| compound | symmetry | system | theory | remark | result | experimental value |
|---|---|---|---|---|---|---|
| CoPt2Rh12 | I4/m | - | HSE06 | - | V/N 14 Å^3/atom | - |
| NiPtS2 | I4122 | - | r2SCAN | - | V/N 17 Å^3/atom | - |
| Cd2Zn2SSe3 | Amm2 | - | HISS | - | calculated widest band gap in the vicinity of the Fermi level 2.297 eV; calculated highest occupied to lowest unoccupied eigenvalue gap 2.297 eV | - |
| BiIn3S6 | P21/m | - | PBEsol | - | effective mass of electrons 0.39 m_0 | - |
| WNi4 | I4/m | - | PBEsol | - | V/N 11 Å^3/atom | volume = 11.67 Å³/atom (diffraction) |
| VSn3S6Se2 | Cm | point defect Vac_Sn (q = 0) (next to 4 S and 2 Se), 24-atom host supercell | PBEsol | - | average DOS within approximately ±0.4 eV of the Fermi level 0.193 states/eV per atom; total spin moment m_s of the cell 0.000 Bohr magnetons; highest spin moment of any atom 0.000 Bohr magnetons | - |
| Ta5W4Pd | P4/mmm | - | SG4 | - | average DOS within approximately ±0.2 eV of the Fermi level 0.793 states/eV per atom | - |
| Pt6Ni5Al | C2/m | point defect Ir_Pt (next to 1 Al, 7 Ni and 4 Pt), x_Ir = 8.33% | PBEsol | - | average DOS within approximately ±0.4 eV of the Fermi level 1.350 states/eV per atom; spin polarization P close to the Fermi level -23.17 %; total spin moment m_s of the cell 7.122 Bohr magnetons; highest spin moment of any atom 0.598 Bohr magnetons | - |
| CdZn5S5Se | R3 | point defect Cu_i (q = 0), 24-atom host supercell | Hartree-Fock | - | calculated highest occupied to lowest unoccupied eigenvalue gap 5.211 eV | - |
| GaAlNAs | Cm | - | optB88-vdW | - | average DOS within approximately ±0.4 eV of the Fermi level 0.072 states/eV per atom | - |
| MgCdHg3O5 | Cm | - | PBEsol | - | V/N 13 Å^3/atom | - |
| BaCaZnIn | F-43m | point defect Na_Ca, 1/8 substitution | r²SCAN+D3(BJ) | doubtful | substitutional energy 0.9 eV | - |
| (11-20)-oriented HfZrBiSb surface | P-3m1 | t_film = 10.3 Å | HSE12s | - | work function φ 4.0 eV | - |
| InGa3Al2N6 | C222 | neutral Ga interstitial, 24-atom cell | HSE06 | - | calculated widest band gap in the vicinity of the Fermi level 1.113 eV; calculated highest occupied to lowest unoccupied eigenvalue gap 0.000 eV | - |
| Ca2ScPd3As4 | P-4m2 | - | r2SCAN | - | average DOS within approximately ±0.4 eV of the Fermi level 0.367 states/eV per atom | - |
| 1T-NbS2 | P-3m1 | Sb substituting for S, 1 in 18 | HSE06+D3(BJ) | - | average DOS within approximately ±0.4 eV of the Fermi level 0.301 states/eV per atom | - |